Computed values

IrCu3 [Pm-3m]; DFT-r2SCAN; magnetization M: 0.0 μ_B/atom
TmAgMo2O8 [P2/c], (010) surface; DFT-r2SCAN; surface formation energy: 0.4 J/m2
Co4 Fe5 Ge1 [C2/m, no. 12], dilute solid solution of arsenic; DFT-r2SCAN; enthalpy of dissolution per As atom: 0.22 eV; solution energy of As referenced to its chemical potential at saturation: 0.48 eV; V(cell with one As solute) − V(pristine cell): 0.6 Å³
Ba4Zr3O10 [I4/mmm]; DFT-HSE06; calculated minimum direct band gap: 4.89 eV; calculated E_g^SOC: 4.68 eV
Pd2PtCu [Cmmm], interstitial H; DFT-r2SCAN; binding energy of a single interstitial H atom: -0.06 eV; effective volume of one added hydrogen atom: 2.9 Å³; change in total magnetic moment of the cell on adding one H atom: 0.00 Bohr magnetons
Hf2 Mo1 O6 [P-1, no. 2], neutral Mo vacancy defect (VMo), at the Mo-rich extreme; r²SCAN+U; formation enthalpy: 4.5 eV
Ba3 Bi2 Mg1 O9 (11-26) surface [P63/mmc, no. 194]; r²SCAN+rVV10 (remark: may be polar); surface formation energy: 1.2 J/m2
Al1 V1 Zr1 (001) surface [I4/mmm, no. 139]; DFT-r2SCAN; surface formation energy: 1.7 J/m2
hexagonal lanthanum(III) oxide; DFT-r2SCAN; incompressibility: 122 GPa; vs observed: bulk modulus 102 GPa (powder, high-pressure X-ray diffraction)
BaZrN2 [P4/nmm], temperature: 300; PET-OMAD, anharmonic (SCPH), static frequency at 300 K, on a structure that the potential relaxed and DFT didn't; static frequency of the lowest-lying zone-centre optic mode at room temperature by SCPH with a machine-learning interatomic potential: 79 1/cm
Mn2 O5 V1 (201) surface [Pnma, no. 62]; r²SCAN+rVV10; surface formation energy: 1.0 J/m2
Gd12 Nb3 O28 V1 [C2/m, no. 12]; DFT-r2SCAN; V/N: 13 Å³ per atom
β-YDS (110) surface; the study of adsorption in HSE06 (starting from r²SCAN's structures); hydrogen adsorption energy calculated with the HSE06 hybrid functional: 1.88 eV
beta-zirconium(II) iodide; r²SCAN+rVV10; mass density: 5.90 g/cm³; energy above the lowest-energy combination of other phases: -49 meV atom⁻¹; cohesive energy: 3.98 eV/atom
Ba3 Cr1 O5 [I4/mcm, no. 140]; DFT-HSE06; calculated minimum direct band gap: 3.24 eV
Al1 B6 Zr2 [P6/mmm, no. 191]; DFT-r2SCAN; incompressibility: 220 GPa
Ge1 Mg1 Y1 [P-62m, no. 189]; DFT-r2SCAN; ΔE for the lowest-energy site swap of two unlike atoms: 1.39 eV
Sc4GaS6 [Cmcm]; r²SCAN+rVV10; incompressibility: 62 GPa
GaZr6N3 [P21/m]; DFT (LDA); mass density: 7.18 g/cm³; energy above the lowest-energy combination of other phases: 88 meV atom⁻¹; DOS at E_F: 0.65 per eV per atom
Ba17 Cr12 Na1 S36 [C2, no. 5]; DFT-HSE06; V/N: 24 Å³ per atom
Mg9 Ni4 Sc11 [Cmmm, no. 65]; r²SCAN+rVV10; incompressibility: 61 GPa
Ga3AlP4 [P-43m], (100) surface, sites: 1; the study of adsorption in the RPA (on RPBE's orbitals and r²SCAN's structures); CO adsorption energy (RPA): 0.01 eV
orthorhombic GeS [Pnma]; an optimally tuned hybrid (PBE-based); SR exact-exchange weight from optimal tuning: 21.4 %; Wannier spread Ω of the orbital used for tuning: 2.50 Å²
Al1 Co1 Ni6 [Fm-3m, no. 225]; DFT-r2SCAN; largest local moment: 2.18 Bohr magnetons; volume magnetization μ_0M: 0.72 T; spin polarization ratio at the Fermi energy (absolute value): 70 %; energy advantage of parallel spin alignment over the best alternative arrangement: 31 meV per magnetic atom
high-temperature lanthanum orthoborate; DFT-r2SCAN; hole polaron level above the VBM: 1.86 eV; E_ST (hole): 0.59 eV; STH level depth on oxygen: 1.86 eV
Ag2 K2 Se4 Sn1 [P2/c, no. 13]; r²SCAN+rVV10; mass density: 4.89 g/cm³; energy above the lowest-energy combination of other phases: -5 meV atom⁻¹; cohesive energy: 3.23 eV/atom; vs observed: Ag2 K2 Se4 Sn1 (monoclinic): density 4.845 g/cm³ (single crystal, X-ray density)
C3 Nb2 V1 [C2/m, no. 12]; DFT-r2SCAN; incompressibility: 282 GPa
B1 K3 P2 [C2/c, no. 15]; DFT-r2SCAN; formation enthalpy: -0.6 eV/atom
CuMg2GaS4 [Pmn21]; DFT-HSE06; calculated minimum direct band gap: 3.08 eV; calculated E_g^SOC: 3.08 eV
BaCaTi2O6 [Amm2]; r²SCAN+rVV10; shear modulus: 62 GPa; Young's modulus: 156 GPa
Mn1 Ru3 (0001) surface [P63/mmc, no. 194]; DFT-r2SCAN; surface formation energy: 2.4 J/m2
InGa2As3 [Cc], (33-1) surface; r²SCAN+rVV10; surface formation energy: 0.8 J/m2